Computed values

We ran DFT (PBEsol) on Al1 In4 N5 (Imm2) (+2.4% axial strain along [010] at fixed cross-section) (remark: without LO-TO splitting) and found that its highest phonon wavenumber at q = 0 (without LO–TO splitting) is 636 cm-1. We ran PET-OMat-S (machine-learned potential) on Cu1 Se2 Tl1 (I-42d) (remark: without LO-TO splitting) and found that its highest phonon wavenumber at q = 0 (without LO–TO splitting) is 185 cm-1. We ran r2SCAN+rVV10 on I3 Na1 Sn1 (Cmc2₁) (remark: without LO-TO splitting) and found that its highest phonon wavenumber at q = 0 (without LO–TO splitting) is 165 cm-1. When TiIrPdCu (F-43m) is calculated with PET-OMAD-S (machine-learned potential) (remark: without LO-TO splitting), the highest phonon wavenumber at q = 0 (without LO–TO splitting) is 235 cm-1. When Cd1 Mg3 O2 S2 (C2) (cell parameters taken from Mg₃ZnO₂S₂) is calculated with r2SCAN meta-GGA (remark: without LO-TO splitting), the highest phonon wavenumber at q = 0 (without LO–TO splitting) is 586 cm-1. We ran HSE06 hybrid DFT on In4 Ir1 Ni1 (P4/mmm) (remark: without LO-TO splitting) and found that its highest phonon wavenumber at q = 0 (without LO–TO splitting) is 177 cm-1. We ran DFT (PBEsol) on Ge7 S1 Se5 Te1 (R3m) (remark: without LO-TO splitting) and found that its highest phonon wavenumber at q = 0 (without LO–TO splitting) is 236 cm-1. When Cu3 O4 Sr1 (Cmmm) (under uniaxial strain of -1% in the [010] direction) is calculated with r2SCAN meta-GGA (remark: without LO-TO splitting), the highest phonon wavenumber at q = 0 (without LO–TO splitting) is 613 cm-1. When Hf2 S1 Se5 Sn1 (Cm) (under uniaxial strain of +2% in the [010] direction) is calculated with PET-OMat-S+D3(BJ) (machine-learned potential) (remark: without LO-TO splitting), the highest phonon wavenumber at q = 0 (without LO–TO splitting) is 285 cm-1. When Cl2 H1 K1 (R-3m) is calculated with vdW-DF2 (remark: without LO-TO splitting), the highest phonon wavenumber at q = 0 (without LO–TO splitting) is 698 cm-1. We ran DFT (PBEsol) on Pt4 Si1 (I4/m) (remark: without LO-TO splitting) and found that its highest phonon wavenumber at q = 0 (without LO–TO splitting) is 322 cm-1. When Cs2RbScF6 (Fm-3m) (on the lattice of Cs2RbAlF6) is calculated with DFT (PBEsol) (remark: without LO-TO splitting), the highest phonon wavenumber at q = 0 (without LO–TO splitting) is 561 cm-1. We ran r2SCAN meta-GGA on S6 Se1 Te1 Zn8 (Pm) (remark: without LO-TO splitting) and found that its highest phonon wavenumber at q = 0 (without LO–TO splitting) is 326 cm-1. We ran r2SCAN meta-GGA on Al4PAs3 (R3m) (+1% biaxial strain in the (0001) plane) (remark: without LO-TO splitting) and found that its highest phonon wavenumber at q = 0 (without LO–TO splitting) is 439 cm-1. When Al5Bi3Se3 (Pmm2) is calculated with PET-MAD-S 1.6 (machine-learned potential) (remark: without LO-TO splitting), the highest phonon wavenumber at q = 0 (without LO–TO splitting) is 403 cm-1. We ran r2SCAN meta-GGA on GeSiCSn (Cc) (at 5 GPa) (remark: without LO-TO splitting) and found that its highest phonon wavenumber at q = 0 (without LO–TO splitting) is 777 cm-1. When V5 Zr1 (Cmmm) is calculated with PET-OMat-S (machine-learned potential) (remark: without LO-TO splitting), the highest phonon wavenumber at q = 0 (without LO–TO splitting) is 270 cm-1. When Ca1 O4 Sr1 (C2) is calculated with DFT (PBEsol) (remark: without LO-TO splitting), the highest phonon wavenumber at q = 0 (without LO–TO splitting) is 884 cm-1. We ran PBE0 on O5 S1 W2 (P4mm) (biaxially strained by +0.5% in the (110) plane) (remark: without LO-TO splitting) and found that its highest phonon wavenumber at q = 0 (without LO–TO splitting) is 1085 cm-1. We ran DFT (PBEsol) on Co1 Ge1 Mn2 (F-43m) (under uniaxial strain of -1.5% in the [001] direction) (remark: without LO-TO splitting) and found that its highest phonon wavenumber at q = 0 (without LO–TO splitting) is 270 cm-1. We ran r2SCAN meta-GGA on rutile VO₂ (biaxially strained by -0.75% in the (110) plane) (remark: without LO-TO splitting) and found that its highest phonon wavenumber at q = 0 (without LO–TO splitting) is 665 cm-1. Measurements on unstrained VO2 (low-temperature phase, P21/c) find a highest zone-centre phonon of 710 cm⁻¹ (infrared-active, E perpendicular to a_m, infrared spectroscopy). We ran MACE-MPA-0 (machine-learned potential) on Au1 Lu1 S3 Sr1 (Cmcm) (remark: without LO-TO splitting) and found that its highest phonon wavenumber at q = 0 (without LO–TO splitting) is 311 cm-1. We ran r2SCAN meta-GGA on Nb2 Ta1 Zr1 (Fm-3m) (remark: without LO-TO splitting) and found that its highest phonon wavenumber at q = 0 (without LO–TO splitting) is 184 cm-1. We ran r2SCAN meta-GGA on Fe4 Ta1 Ti1 (F-43m) (cell parameters taken from HfTiFe₄) (remark: doubtful; without LO-TO splitting) and found that its highest phonon wavenumber at q = 0 (without LO–TO splitting) is 385 cm-1. When 3R-CuInO₂ (under uniaxial strain of +1.5% in the [11-20] direction) is calculated with HISS (remark: without LO-TO splitting), the highest phonon wavenumber at q = 0 (without LO–TO splitting) is 702 cm-1. As measured, unstrained CuInO2 (3-layer polytype, R-3m) has a highest zone-centre phonon of 678 cm⁻¹ (powder, Raman). When Au1 F6 Rb1 (R-3m) (cell parameters taken from CsAuF₆) is calculated with DFT-LDA (remark: without LO-TO splitting), the highest phonon wavenumber at q = 0 (without LO–TO splitting) is 622 cm-1. We ran PET-OMat-S (machine-learned potential) on Mo5 V3 (P4/mmm) (4 GPa) (remark: without LO-TO splitting) and found that its highest phonon wavenumber at q = 0 (without LO–TO splitting) is 302 cm-1. When Pd1 Zn5 (P-62m) is calculated with SevenNet-0 (machine-learned potential) (remark: doubtful: it relaxed to a cell whose proportions differ from the given one's by over 8%; without LO-TO splitting), the highest phonon wavenumber at q = 0 (without LO–TO splitting) is 167 cm-1. We ran DFT (PBEsol) on Al3 B1 N3 P1 (Amm2) (remark: without LO-TO splitting) and found that its highest phonon wavenumber at q = 0 (without LO–TO splitting) is 806 cm-1. We ran r2SCAN meta-GGA on NaCl-type MgTe (0.5 GPa) (remark: without LO-TO splitting) and found that its highest phonon wavenumber at q = 0 (without LO–TO splitting) is 151 cm-1. In the lab, MgTe (phase not stated) at ambient pressure shows a zone-centre TO phonon of 235 cm⁻¹ (300 K, Raman spectroscopy). When Cd1 O5 Si1 Sn1 (C2/c) is calculated with HSE06 hybrid DFT (remark: without LO-TO splitting), the highest phonon wavenumber at q = 0 (without LO–TO splitting) is 968 cm-1. We ran DFT (PBEsol) on In1 P1 Si1 (R3m) (remark: without LO-TO splitting) and found that its highest phonon wavenumber at q = 0 (without LO–TO splitting) is 461 cm-1.